DFT results

crystal & space group & expt. & theory & remark & result \\
\hline
Bi2PdO2S2 & Immm & - & hybrid DFT (HSE06) & - & calculated electronic band gap 1.24 eV \\
HfH3 & Pm-3n & - & DFT (r2SCAN) & - & net magnetic moment μ 0.00 μB/atom \\
Ca2YH7 & I4/mmm & - & r²SCANh & - & average volume per atom 11.0 Å^3/atom \\
WCoB2 & Pnma & - & DFT (r2SCAN) & - & ρ_calc 12.20 g/cm³; atomisation energy per atom 6.56 eV per atom; D(EF) 0.49 per eV per atom \\
NbW9 & P4/mmm & - & DFT (r2SCAN) & - & B0 304 GPa \\
ZrPd2Zn & Fm-3m & - & DFT (r2SCAN) & - & E_compound − E_competing phases 15 meV/atom \\
cubic sodium tetraselenoantimonate & - & - & DFT (PBE) & - & ρ_calc 3.89 g/cm³; E_compound − E_competing phases 15 meV/atom; atomisation energy per atom 2.78 eV per atom \\
AlAsO4 & P2/c & AlAsO4 (trigonal, P3121): density 3.36 g/cm³ (293 K, X-ray density) & DFT (r2SCAN) & - & ρ_calc 5.22 g/cm³; E_compound − E_competing phases 33 meV/atom; atomisation energy per atom 5.11 eV per atom \\
rubidium copper trichloride & P4/mbm & - & DFT (r2SCAN) & - & calculated electronic band gap 0.33 eV \\
Na5Au(CO3)3 & P-1 & - & DFT (r2SCAN) & - & ρ_calc 3.48 g/cm³; atomisation energy per atom 4.82 eV per atom \\
alpha-Al4SiC4 & - & bulk modulus 182 GPa (powder, 295 K, energy-dispersive synchrotron X-ray diffraction to 6 GPa) & DFT (PBE) & - & B0 168 GPa \\
Sc2Be3Ga & R-3m & - & DFT (r2SCAN) & - & ρ_calc 3.71 g/cm³; E_compound − E_competing phases 140 meV/atom; atomisation energy per atom 3.96 eV per atom; D(EF) 0.74 per eV per atom \\
sodium antimony hexafluoride & R-3 & NaSbF6 (Fm-3m): formation enthalpy -2060 kJ/mol (298 K) & hybrid DFT (HSE06) & - & ΔHf -2.62 eV per atom \\
α-SnSe & Pnma & - & optB86b-vdW & - & net magnetic moment μ 0.00 μB/atom \\
NaW2O6 & P-4m2 & - & DFT (r2SCAN) & - & average volume per atom 15.1 Å^3/atom \\
Ag2MnTeO6 & P-31c & - & DFT (PBE) & - & ΔHf -0.91 eV per atom \\
HfGeO4 & I41/a & - & DFT (r2SCAN) & - & ΔHf -2.84 eV per atom \\
γ-Si3N4 & Fd-3m & - & the RPA on two polymorphs & - & RPA correction to ΔE relative to the starting polymorph 0.0 meV/atom; RPA relative energy (starting structure as zero) 0.0 meV/atom \\
CeB4C2 & I4/mmm & - & DFT (r2SCAN) & - & ΔHf -0.23 eV per atom \\
dibarium silicate & Cmcm & - & DFT (r2SCAN) & - & net magnetic moment μ 0.00 μB/atom \\
Te4O11F2 & C2/c & - & DFT (r2SCAN) & - & ΔHf -1.09 eV per atom \\
SrAgSb & P-6m2 & SrAgSb (P63/mmc): volume 27.93 Å³/atom (diffraction) & DFT (r2SCAN) & - & average volume per atom 29.3 Å^3/atom \\
rutile-type palladium difluoride & - & - & hybrid DFT (HSE06) & - & site magnetic moment (max.) 1.44 μB; μ_0M_s 0.00 T; E(lowest non-FM order) − E(FM) -75 meV per magnetic atom \\
β-dicobalt silicate & - & - & r²SCAN+U & - & calculated electronic band gap 2.72 eV \\
SnBiAsTe & R3m & - & r²SCAN+rVV10 & - & ρ_calc 7.43 g/cm³; E_compound − E_competing phases 4 meV/atom; atomisation energy per atom 3.05 eV per atom; D(EF) 0.04 per eV per atom \\
LaTiNbO6 & Cm & - & DFT (r2SCAN) & - & net magnetic moment μ 0.00 μB/atom \\
cadmium(II) selenide & Fm-3m & CdSe (P63mc): band gap 1.7 eV (300 K), density 5.74 g/cm³ (300 K) & HSEsol & - & calculated Eg^dir 1.91 eV; ρ_calc 7.17 g/cm³; E_compound − E_competing phases 121 meV/atom \\
scheelite-type europium orthoarsenate & - & - & the Hubbard-I limit (on PBEsol, with multiplets scaled to measurement) & - & ΔCT (occupied bands → 4f states) 3.3 eV; rare-earth valence (Hubbard-I) 3 \\
CsYCd3S5 & R3m & - & DFT (r2SCAN) & - & ΔHf -1.34 eV per atom \\
Zr3O & R-3c & - & DFT (PBE) & - & B0 133 GPa \\
beta-PdBi2 & - & - & DFT (r2SCAN) & - & ΔHf -0.15 eV per atom \\
ErCr2B6 & Immm & - & DFT (PBE) & 4f moments left out & net magnetic moment μ 0.00 μB/atom \\